Computed values

LaYGeSe in R3m by HISS => calculated band gap 0.0 eV
orthorhombic stannous sulfide in Pnma, under biaxial strain of +2.4% in the (010) plane by DFT-PBEsol (remark: doubtful: it relaxed to a cell whose proportions differ from the given one's by over 8%) => calculated band gap 0.5 eV; vs measured: unstrained SnS (Pnma): band gap = 1.1 eV
InGaSTe2 in Cc, -1% biaxial strain in the (001) plane by TPSSh => calculated band gap 2.0 eV
ordered Ga0.6Al0.4P0.4Sb0.6 in R3m, at the lattice parameters of Ga3Al2As2Sb3 by hybrid DFT (HSE06) => calculated band gap 0.7 eV
NbRhIr2 in P4/mmm by rSCAN => calculated band gap 0.0 eV
HfCoCuSi2 in I-4m2 by hybrid DFT (HSE06) => calculated band gap 0.0 eV
La3CoSn in Pm-3m by HISS+SOC => calculated band gap 0.0 eV
CuGaSSe in I2_12_12_1 by hybrid DFT (HSE06) => calculated band gap 1.7 eV; vs measured: CuGaSSe (I-42d): optical gap = 1.92 eV (temperature not clearly stated, probably 77 K, absorption)
PbZnSSe in P6_3mc by TPSSh => calculated band gap 1.1 eV
Ag2GeTeO6 in R3 by RS-DDH+SOC => calculated band gap 2.6 eV
LiCa4P3N6 in Im-3m by hybrid DFT (HSE06) => calculated band gap 0.0 eV
wurtzite MgSe in P63mc by hybrid DFT (HSE06) => calculated band gap 3.6 eV; vs measured: MgSe (zinc blende, F-43m): band gap = 4.05 eV (300 K)
ordered GeS0.25Se0.25Te0.5 in R3m, under biaxial strain of -1% in the (0001) plane by HSE12s => calculated band gap 0.3 eV
Li5NBr2 in Immm, applied [010]–[100] shear of +1.12% by TASK => calculated band gap 4.2 eV
1T-TaSe2 in P-3m1, -2% uniaxial strain along [1-100] by DFT-PBEsol => calculated band gap 0.0 eV; vs measured: unstrained TaSe2 (P63/mmc): band gap = 0 eV (a metal, no gap)
CuGaC4N4 in P-43m, +1.5% [111] uniaxial strain, lateral dimensions fixed by DD-RSH-CAM (remark: doubtful: differences from other cells or methods may come from unequal k-meshes, smearings or other settings) => calculated band gap 7.4 eV
Lu2O2Te in P-3m1, +0.5% biaxial strain in the (10-10) plane by hybrid DFT (HSE06) => calculated band gap 1.0 eV
Sr2MnSnO6 in I4/m, -1.2% biaxial strain in the (001) plane by hybrid DFT (HSE06) => calculated band gap 2.3 eV
CaYAu2Li2 in Cm by HISS => calculated band gap 0.0 eV
ordered CsNa0.5Li0.5ZnSe2 in C222 by WC => calculated band gap 1.7 eV
AlBP2 in P3m1 by hybrid DFT (HSE06) => calculated band gap 1.2 eV
ordered Mg0.5Cd0.25Zn0.25Te in P-4m2 by DD-RSH-CAM+SOC => calculated band gap 2.5 eV
La2Si3 in Imm2 by hybrid DFT (HSE06) => calculated band gap 0.0 eV
MgPb2SSe2 in Cmc21, on the lattice of MgHg2SSe2 by DFT-PBEsol => calculated band gap 0.3 eV